DFT results

DFT (PBE) run on tetragonal AuCsI3 perovskite (I4/mmm, tetragonal) finished: lattice parameter a = 8.463 Å, c = 12.511 Å; vs experimental value: a = 8.285, c = 12.085 Å (tetragonal distorted perovskite, single crystal, 298 K, single-crystal X-ray diffraction)
r²SCAN+D3 run on FeGe2 (I4/mcm, tetragonal) (remark: in its own antiferromagnetic order) finished: magnetic moment per atom = 0.00 μB per atom
DFT (PBEsol) run on C2Ca (I4/mmm, tetragonal) finished: lattice parameter a = 3.819 Å, c = 6.335 Å; vs experimental value: a = 3.87, c = 6.37 Å (C11, C2Ca type, form stable below 480 C)
revPBE+D3 run on cubic GaSb finished: enthalpy of formation = -0.08 eV atom⁻¹; vs experimental value: formation enthalpy -43.9 kJ/mol (298 K)
HSE06+D3 run on defect chalcopyrite CdGa2S4 (I-4) finished: enthalpy of formation = -0.83 eV atom⁻¹
DFT (PBEsol) run on orthorhombic perovskite InLaO3 finished: lattice parameter a = 5.941 Å, b-axis lattice constant = 8.212 Å, c = 5.698 Å; vs experimental value: a = 5.92, b = 8.2, c = 5.71 Å (polycrystal, 95% dense, powder X-ray diffraction, on the paper's own axes)
vdW-DF3-opt2 run on Pt3Ta (P21/m, monoclinic) finished: enthalpy of formation = -0.73 eV atom⁻¹
LAK run on CuSe3Br (Pmna) finished: lattice parameter a = 14.606 Å, b-axis lattice constant = 5.007 Å, c = 7.633 Å; vs experimental value: a = 14.363, b = 4.488, c = 7.696 Å (diffraction, on the paper's own axes)
rVV10 run on K2O4W (C2/m, monoclinic) finished: lattice parameter a = 12.363 Å, b-axis lattice constant = 6.081 Å, c = 7.526 Å, β = 115.63 degrees; vs experimental value: a = 12.39, b = 6.105, c = 7.56 Å (crystal structure determination, on the paper's own axes)
r2SCAN meta-GGA run on α-NiS (P63/mmc) finished: calculated minimum direct band gap = 0.99 eV
HSE06 hybrid DFT run on Ga2GeS6Sn (Fdd2, orthorhombic) finished: calculated band-gap energy = 2.11 eV
r²SCAN0 run on B-type O3Sm2, using the r²SCAN-relaxed structure (remark: 4f levels left out) finished: calculated minimum direct band gap = 6.48 eV; vs experimental value: O3Sm2 (B-form, C2/m): optical gap 5.04 eV (film, 298 K, UV absorption edge)